{"formula": "Sr2ZrSnO6", "sg": "I4/m", "xc": "DFT (PBEsol)", "crystal density [g/cm³]": 5.914, "mean nearest-neighbor separation [Å]": 2.169, "unit cell dimension a [Å]": 5.720, "unit-cell edge length c [Å]": 8.258, "average nearest-neighbor distance at the 6-coordinate Sn site [Å]": 2.061}
{"formula": "MgPb2S2Se", "sg": "Imm2", "case": "-4.5% biaxial strain in the (001) plane", "xc": "DFT (PBEsol)", "E_strained − E_unstrained [meV per atom]": 37.22, "mean in-plane stress σ∥ (positive = tensile) [GPa]": -5.775}
{"formula": "W4MoN5", "sg": "P-6m2", "xc": "MACE-MPA-0 (machine-learned potential)", "bulk modulus [GPa]": 476}
{"formula": "Te2SO9", "sg": "No. 65", "xc": "RPBE", "computed bandgap energy [eV]": 0.00}
{"formula": "ZrO2", "sg": "No. 137", "case": "+1.5% [110] uniaxial strain", "xc": "DFT (PBEsol)", "atomic volume [A^3/atom]": 11.2, "expt.": "unstrained ZrO2 (P42/nmc): volume 11.16 Å³/atom (diffraction)"}
{"formula": "ordered Hf0.5Zr0.5Se2", "sg": "No. 164", "case": "[1-100]–[11-20] shear strain: +3.6%", "xc": "DFT-LDA", "E_strained − E_unstrained [meV per atom]": 4.315, "stress in shear [GPa]": 1.679}
{"formula": "SrTiO3", "sg": "No. 160", "xc": "DFT (PBE)", "remark": "doubtful: it includes the strain energy of another functional's geometry", "formation enthalpy [eV per atom]": -3.13, "expt.": "SrTiO3 (Pm-3m): formation enthalpy -398.9 kcal/mol"}
{"formula": "TaNb2VO10", "sg": "No. 6", "case": "-1.2% [010] uniaxial strain", "xc": "DFT (PBE)", "E_strained − E_unstrained [meV per atom]": 1.372, "uniaxial stress (+ tensile, − compressive) [GPa]": -2.479}